First-principles data

* Sr₄RuGaO₈ (Cmmm, orthorhombic), neutral V_O (next to 1 Ga), 28 atoms per supercell: DFT (PBEsol) (remark: not the ground state) theoretical HOMO-LUMO gap 0.000 eV
* rock salt MgO, Re_Mg, sublattice concentration 1/27: DFT-LDA theoretical max. energy gap near E_F 3.312 eV, theoretical HOMO-LUMO gap 0.000 eV; vs experiment: undoped MgO (Fm-3m): band gap = 7.8 eV
* TiCoNiGa(110) surface (F4̄3m, cubic), 4.1 Å slab: DFT (PBEsol) specific surface energy 2.0 J/m^2
* Hf₂Pt₉Bi (P4/mmm, tetragonal), neutral V_Hf, 24-atom supercell, elemental reference states: HSE06 hybrid DFT (remark: doubtful: it includes the strain energy of another functional's geometry) defect formation enthalpy ΔH_f 5.4 eV
* Mo₂C (P3̄1m, trigonal), Ti_Mo, sublattice concentration 1/18: DFT (PBEsol) density of states within about 0.4 eV of the Fermi energy 0.606 states/eV per atom
* BaPtAuBiSb (P21/m): HSE12s+SOC theoretical energy gap 0.0 eV
* Sc6SiSe5, (010) film, about 12 Å thick ({110} on the underlying cubic axes), with Al for the outermost Sc: DFT (PBEsol) mean nearest-neighbour distance 2.610 Å, thickness t measured between outermost atomic centres 9.707 Å, distance from a substituted site to the nearest host atom in the film 2.465 Å
* SrCa₂Cr₃Ni₃P₆ (F222, orthorhombic): WC (remark: doubtful: it includes the strain energy of another functional's geometry) E_mix (ref. SrCrNiP₂ and CaCrNiP₂, both I4̄m2) 10.52 meV per atom
* Pd₃CuGa₂(101) surface (P4/mmm, tetragonal), 11.7 Å slab: HISS+SOC (remark: doubtful: it includes the strain energy of another functional's geometry) specific surface energy 1.5 J/m^2
* SrRuPF(100) surface (P4/nmm, tetragonal), 6.0 Å slab: DFT (PBEsol) specific surface energy 1.4 J/m^2
* Ga₄Al₃As₇ (P1, triclinic), Sn_Al (site 2 of 2), sublattice concentration 1/6: MACE-MPA-0 (machine-learned potential) substitution energy E_sub 1.1 eV
* SrCa2Cu2 (P4/mbm): OFR2 density of states within about 0.4 eV of the Fermi energy 0.704 states/eV per atom
* RuIr₄Co₃(110) surface (P4/mmm, tetragonal), 3.7 Å slab: PET-OMat-S (machine-learned potential) specific surface energy 2.8 J/m^2
* PbCO₂Cl (C2/m, monoclinic): HSE06 hybrid DFT theoretical max. energy gap near E_F 4.491 eV, theoretical HOMO-LUMO gap 4.491 eV
* Li₂InGaTe₄ (I4̄, tetragonal), neutral Ga_Li (site 2 of 2), 40 atoms per supercell: GW (G0W0 from r²SCAN) (remark: doubtful) theoretical max. energy gap near E_F 1.498 eV
* ZrCoGe(010) surface (Pnma, orthorhombic), 5.8 Å slab: optPBE-vdW WF 4.4 eV